Within rigid-ion Morse (force field), NiO6Zn5 (C2/m, No. 12) (shear strain of +3% between the [100] and [010] directions) is found to have a strain energy Es of 2.959 meV per atom and a shear stress τ of 3.481 GPa.

Within r2SCAN, Al2B3N5 (Imm2) (at 9 GPa) is found to have a lattice parameter a of 2.729 Å, a lattice constant b of 13.59 Å, a unit-cell edge length c of 3.967 Å, a mass density of 3.531 g cm⁻³, a nearest-neighbor distance averaged over all atoms of 1.624 Å and a minimum distance from N to its nearest neighbors of 1.566 Å.

Within PBEsol, As8Hf5Zr (I-4, No. 82) is found to have a bulk modulus K of 129 GPa.

Within PBEsol, YCuAu4 (R3m) is found to have a density of states N(E) averaged over approximately EF ± 0.2 eV of 0.519 states/eV per atom, a Voigt–Reuss–Hill shear modulus of 36.44 GPa, a Hill-averaged Young's modulus of 100.8 GPa, a C11 of 188.3 GPa, a C12 of 125.0 GPa and a C13 of 115.0 GPa.

Within r2SCAN+D3(BJ), Al2BrITe2 (Cm, No. 8) is found to have a V/N of 34.8 A^3/atom.

BiMn4Pd4Sb3 (P-43m, No. 215) was studied in r2SCAN, where its largest local magnetic moment (spin contribution) equals 4.311 μB, its VRH Poisson's ratio equals 0.370, its polycrystalline longitudinal sound velocity equals 4.061 km/s, its vt (polycrystal) equals 1.844 km/s and its Debye temperature ΘD from the average sound velocity equals 226.9 K.

wurtzite AlN (P63mc) was studied in PBEsol+D3(BJ), where its V/N equals 10.4 A^3/atom. When it is measured, the volume is 10.43 Å³/atom (diffraction).

BaLaSi2Zn2 (P-3m1, No. 164) ((0001) plane strained biaxially by +2%) was studied in HSE06, where its wavenumber of the lowest-lying optical phonon at the Brillouin zone centre (negative if imaginary) equals 71.36 1/cm.

CN3Ta2V2 (P3m1, No. 156) was studied in MACE-MPA-0 (machine-learned potential) (remark: without LO-TO splitting), where its highest-frequency Γ mode without LO–TO splitting equals 509 1/cm.

Zr3Si (I4/mmm) was studied in SevenNet-0 (machine-learned potential), where its formation energy from the elements equals -0.29 eV/atom. Measurements on Zr3Si (P42/n) find a formation enthalpy of -52 kcal/mol (single crystal, 298.15 K).

NbTa3W4 (P4/mmm, No. 123) was studied in LAK, where its formation energy from the elements equals -0.05 eV/atom.

Within PBEsol, BiLaPd (F-43m, No. 216) is found to have a VRH Poisson's ratio of 0.303, a polycrystalline longitudinal sound velocity of 3.707 km/s, a vt (polycrystal) of 1.971 km/s and a Debye temperature ΘD from the average sound velocity of 219.3 K.

Within HISS, Pd2PtZn (Pmmm, No. 47) (in the PtPd2Al lattice) is found to have a calculated band-gap energy of 0.00 eV.

AgInSb (P4/nmm, No. 129) was studied in r2SCAN (remark: doubtful), where its intraband plasma frequency ωp (E ∥ ab) equals 7.157 eV and its c-axis Drude plasma frequency equals 6.276 eV.

Within HSE06, As2BaCdSr (Cmc21, No. 36) (biaxially strained by -3% in the (001) plane, cell otherwise fixed) is found to have a nearest-neighbor distance averaged over all atoms of 2.863 Å, a minimum distance from Sr to its nearest neighbors of 3.018 Å and a first-shell Sr bond distance (max.) of 3.575 Å.

Within PBEsol, SrSi2 (P63mc) is found to have a resistivity ρ at 300 K of 26.8 μΩ cm.

Within r2SCAN, Cd2CuTi6 (Fmmm, No. 69) is found to have a density of states N(E) averaged over approximately EF ± 0.2 eV of 0.738 states/eV per atom.

Within r2SCAN+rVV10, Ca3O8Ta2 (R-3m, No. 166) is found to have a calculated band-gap energy of 4.74 eV.

Within PET-OMat-S (machine-learned potential), CaZrNb2B8 (Immm) is found to have a bulk modulus K of 219 GPa.

BGa2LaRu2 (P4/mmm, No. 123) was studied in vdW-DF3-opt1, where its density of states N(E) averaged over approximately EF ± 0.2 eV equals 0.282 states/eV per atom.

AlCo2Mn (Fm-3m, No. 225) was studied in r2SCAN-L, where its density of states N(E) averaged over approximately EF ± 0.2 eV equals 0.527 states/eV per atom, its mean Fermi velocity ⟨vF⟩ equals 1.765 10⁵ m/s, its spin polarisation of the electronic states near the Fermi level equals 70.57 % and its largest local magnetic moment (spin contribution) equals 2.741 μB.

Within PBEsol, AlAs2In6P5 (R3m, No. 160) is found to have a vt (polycrystal) of 2.595 km/s and a Debye temperature ΘD from the average sound velocity of 293.2 K.

Within HISS, AlAs7Ga6 (I-4m2, No. 119) is found to have a calculated direct band gap of 1.886 eV.

Within HSE06, Ba2F5Fr (I4/mmm, No. 139) (in the FrPb2F5 lattice) is found to have a calculated band-gap energy of 7.60 eV.